{"compound": "AlB3N4", "space_group": "P-43m", "method": "revTPSS", "calculated minimum vertical band gap [eV]": 3.487}
{"compound": "ordered Sc0.5Al0.5N", "space_group": "P3m1", "method": "GW (G0W0@PBEsol)", "calculated minimum vertical band gap [eV]": 4.569}
{"compound": "YScInN3", "space_group": "I4mm", "method": "LDA (VWN)", "calculated minimum vertical band gap [eV]": 0.558}
{"compound": "B2NAs", "space_group": "P-4m2", "system": "at 9 GPa", "method": "B3LYP", "calculated minimum vertical band gap [eV]": 1.508}
{"compound": "ordered In0.5Ga0.5P", "space_group": "P3m1", "system": "+1.2% uniaxial strain along [0001]", "method": "HSE06@PBE", "calculated minimum vertical band gap [eV]": 1.379, "lab value": "unstrained In0.5Ga0.5P (alloy, F-43m): band gap = 1.9 eV (295 K)"}
{"compound": "wurtzite aluminium nitride", "system": "+0.5% biaxial strain in the (0001) plane", "method": "PBEsol+D3(BJ)", "calculated minimum vertical band gap [eV]": 4.071, "lab value": "unstrained AlN (2H, P63mc): band gap = 6.2 eV (300 K)"}
{"compound": "berndtite (tin(IV) sulfide)", "space_group": "P-3m1", "system": "-1% biaxial strain in the (0001) plane", "method": "GW (G0W0@PBEsol)", "calculated minimum vertical band gap [eV]": 2.568, "lab value": "unstrained SnS2 (P-3m1): smallest direct gap = 2.88 eV (optical measurement)"}
{"compound": "wurtzite gallium(III) nitride", "method": "WC", "calculated minimum vertical band gap [eV]": 1.873, "lab value": "band gap = 3.5 eV (hexagonal, 0 K)"}
{"compound": "ordered In0.5Al0.5P", "space_group": "P-4m2", "system": "on the lattice of GaAlP2", "method": "GW (G0W0@PBEsol)", "calculated minimum vertical band gap [eV]": 1.907, "lab value": "In0.5Al0.5P (zincblende random alloy, F-43m): smallest direct gap = 2.6 eV (film, low-temperature optical absorption)"}
{"compound": "scheelite-type barium tungsten oxide", "space_group": "I4_1/a", "method": "mBJ", "calculated minimum vertical band gap [eV]": 5.613}
{"compound": "BAlP2", "space_group": "P3m1", "method": "GW (G0W0@PBE)", "calculated minimum vertical band gap [eV]": 2.046}
{"compound": "InBN2", "space_group": "P-4m2", "system": "-3% biaxial strain in the (001) plane", "method": "HSE06@PBE", "calculated minimum vertical band gap [eV]": 1.876}
{"compound": "hexagonal lanthanum oxysulphide", "space_group": "P-3m1", "system": "+0.8% biaxial strain in the (0001) plane", "method": "DFT-PBEsol", "calculated minimum vertical band gap [eV]": 3.228}
{"compound": "BN", "space_group": "F-43m", "method": "PBE0", "calculated minimum vertical band gap [eV]": 11.32, "lab value": "BN (hexagonal (h-BN), P63/mmc): smallest direct gap = 6.4 eV (film, 300 K, photocurrent spectroscopy)"}
{"compound": "rocksalt calcium sulphide", "method": "GW (G0W0@PBE)", "calculated minimum vertical band gap [eV]": 4.991, "lab value": "smallest direct gap = 5.3 eV"}
{"compound": "VFeBi", "space_group": "F-43m", "system": "on the lattice of VFeSb", "method": "DFT-PBEsol", "calculated minimum vertical band gap [eV]": 1.121}
{"compound": "AlBAs2", "space_group": "R3m", "system": "+1.6% biaxial strain in the (0001) plane", "method": "DFT-PBEsol", "calculated minimum vertical band gap [eV]": 0.420}
{"compound": "dipotassium telluride", "space_group": "Fm-3m", "method": "RPBE", "calculated minimum vertical band gap [eV]": 2.529}
{"compound": "elpasolite K2NaScF6", "space_group": "Fm-3m", "method": "DFT-PBEsol", "calculated minimum vertical band gap [eV]": 6.867}
{"compound": "zincblende zinc telluride", "system": "-3.6% biaxial strain in the (001) plane", "method": "GW (G0W0@PBE)", "calculated minimum vertical band gap [eV]": 2.312, "lab value": "unstrained ZnTe (F-43m): band gap = 2.26 eV (298 K)"}
{"compound": "HfSiC2", "space_group": "P3m1", "system": "+0.8% biaxial strain in the (0001) plane", "method": "DFT-PBEsol", "calculated minimum vertical band gap [eV]": 1.513}
{"compound": "ordered Mg0.5Zn0.5Se", "space_group": "P3m1", "method": "PW91", "calculated minimum vertical band gap [eV]": 1.654}
{"compound": "Al3P2Sb", "space_group": "I-4m2", "method": "GW (G0W0@PBE)", "calculated minimum vertical band gap [eV]": 1.955}
{"compound": "InGaBP3", "space_group": "Imm2", "method": "revTPSS", "calculated minimum vertical band gap [eV]": 0.511}